First-principles data

formula & symmetry & case & functional & remark & result & expt. \\
\hline
HfSnSiO6 & #3 & under biaxial strain of +2% in the (001) plane, other dimensions fixed & HSE06@PBE & - & calculated lowest direct band-gap energy E_dir 4.910 eV & - \\
CaCo2C2O7 & R32 & - & r²SCAN & - & calculated k-mesh bandgap (can be wider than the actual bandgap, values under 0.1 eV given as 0) 1.26 eV & - \\
Al2SrTe4 & #97 & - & HSE06@PBE & - & calculated bandgap 1.90 eV & - \\
InCuCo & #156 & under biaxial strain of +1% in the (0001) plane & GGA-PBE & - & near-Fermi-level density of states (DOS, window half-width ≈ 0.2 eV) 0.747 states/eV per atom & - \\
PbSiCl6 & P312 & - & MACE-MPA-0+D3(BJ) (machine-learned potential) & - & ΔH_f -1.24 eV/atom & - \\
Ag3In4Sn & Pm & -1% uniaxial strain along [001] & GGA-PBEsol & - & V/N 22.1 Å³/atom & - \\
ordered Sc0.75In0.25N & #12 & under biaxial strain of -1% in the (001) plane & GGA-PBEsol & - & average electron effective mass 0.34 mₑ & - \\
Si6Ge5Sn & #8 & - & PET-OMAD-S (machine-learned potential) & without LO-TO splitting & highest Γ-point phonon frequency 481 cm⁻¹ & - \\
β-CuBr & P63mc & - & GGA-PBE & without LO-TO splitting & highest Γ-point phonon frequency 163 cm⁻¹ & CuBr (F-43m): highest zone-centre phonon 138 cm⁻¹ (single crystal, 80 K, Raman) \\
Mo & Im-3m & - & GGA-PBE & - & near-Fermi-level density of states (DOS, window half-width ≈ 0.2 eV) 0.631 states/eV per atom; mean magnitude of the group velocity on the Fermi surface 7.718 10⁵ m/s & - \\
MoTiN2 & #174 & - & PET-OMat-S (machine-learned potential) & - & C44 142.0 GPa; Poisson's ratio ν_H in the Hill approximation 0.293; aggregate compressional wave velocity V_P 8.321 km s⁻¹; polycrystalline transverse sound velocity 4.504 km s⁻¹; θ_D from elastic constants 681.2 K & - \\
PbVCs2Cl6 & #225 & - & PET-OMat-S (machine-learned potential) & without LO-TO splitting & highest Γ-point phonon frequency 257 cm⁻¹ & - \\
Ti2NiS2Se2 & #8 & under uniaxial strain of -2% in the [100] direction & GGA-PBEsol & - & V/N 16.3 Å³/atom & - \\
MoHfO5 & #12 & Cm ordering, 86% unlike pairs & r²SCAN & - & V/N 14.3 Å³/atom & - \\
AlNi & #166 & - & PET-OMat-S (machine-learned potential) & - & ΔH_f -0.40 eV/atom & AlNi (Pm-3m): formation enthalpy -117.6 kJ/mol (298 K) \\
CuNiWTi & #99 & - & LAK & doubtful: it includes the strain energy of another functional's geometry & ΔH_f 0.13 eV/atom & - \\
GeTaCSn & #160 & - & optB86b-vdW & - & calculated bandgap 0.00 eV & - \\
ordered KCl0.5Br0.5 & #166 & under uniaxial strain of +1.5% in the [11-20] direction & GGA-PBE & - & unit cell dimension c 22.49 angstrom; ρ_calc 2.307 g/cm^3; mean nearest-neighbor separation 3.229 angstrom; minimum distance from Br to its nearest neighbors 3.309 angstrom; maximum distance from Br to its first-shell neighbors 3.321 angstrom; mean strain normal to the load axis -0.454 % & - \\
CSi7 & #115 & - & HSE & - & calculated lowest direct band-gap energy E_dir 0.443 eV & - \\
ordered CdS0.5Se0.5 & #115 & under biaxial strain of +3% in the (110) plane & DFT-LDA & - & V/N 26.3 Å³/atom & - \\
In3B3P5As & P3m1 & - & r²SCAN & - & calculated bandgap 0.00 eV & - \\
TaVC2 & #123 & - & GGA-PBE & - & lowest zone-center optical phonon frequency (negative if imaginary) 196.9 cm⁻¹ & - \\
Hf4ZrC2N3 & Imm2 & - & GGA-PBE & - & lattice parameter a 3.265 angstrom; lattice constant b 4.589 angstrom; unit cell dimension c 16.30 angstrom; ρ_calc 11.85 g/cm^3; mean nearest-neighbor separation 2.271 angstrom; minimum distance from Zr to its nearest neighbors 2.295 angstrom & - \\
Si8C7Ge & #6 & under uniaxial strain of -1.5% in the [010] direction & GGA-PBEsol & - & near-Fermi-level density of states (DOS, window half-width ≈ 0.4 eV) 0.093 states/eV per atom; strain energy per atom 2.917 meV per atom; uniaxial stress (+ tensile, − compressive) -5.108 GPa & - \\
Si2GeSn & Pmm2 & +2% uniaxial strain along [001] & PW91 & - & calculated bandgap 0.00 eV & - \\
WO3 & Pm-3m & - & GGA-PBE & - & ΔH_f -2.13 eV/atom & formation enthalpy -843 kJ/mol (ReO3 type) \\
PtYSb & #216 & under biaxial strain of -2% in the (001) plane & DFT-LDA & - & calculated lowest direct band-gap energy E_dir 0.325 eV & unstrained PtYSb (F-43m): band gap 0.16 eV (high-temperature resistivity) \\
ZrGeSi4N8 & #6 & - & GGA-PBE & - & minimum distance from N to its nearest neighbors 1.706 angstrom; maximum distance from N to its first-shell neighbors 1.901 angstrom & - \\
MoVN2 & #164 & - & GGA-PBE & - & V/N 9.4 Å³/atom & - \\
S & #55 & - & PBE+D3(BJ) & - & unit cell dimension c 2.526 angstrom; ρ_calc 2.581 g/cm^3; mean nearest-neighbor separation 2.009 angstrom; minimum distance from S to its nearest neighbors 2.009 angstrom; maximum distance from S to its first-shell neighbors 2.009 angstrom & S (Fddd): density 2.06 g/cm³ (293 K) \\
ordered Sn0.5Si0.5O2 & #5 & under uniaxial strain of +2% in the [001] direction & HSE06@PBE & - & calculated lowest direct band-gap energy E_dir 4.826 eV & - \\
14H-SiC & #156 & under biaxial strain of +3% in the (0001) plane & GFN1-xTB (tight binding) & - & calculated lowest direct band-gap energy E_dir 2.866 eV & unstrained SiC (3C, F-43m): smallest direct gap 6.0 eV (298 K) \\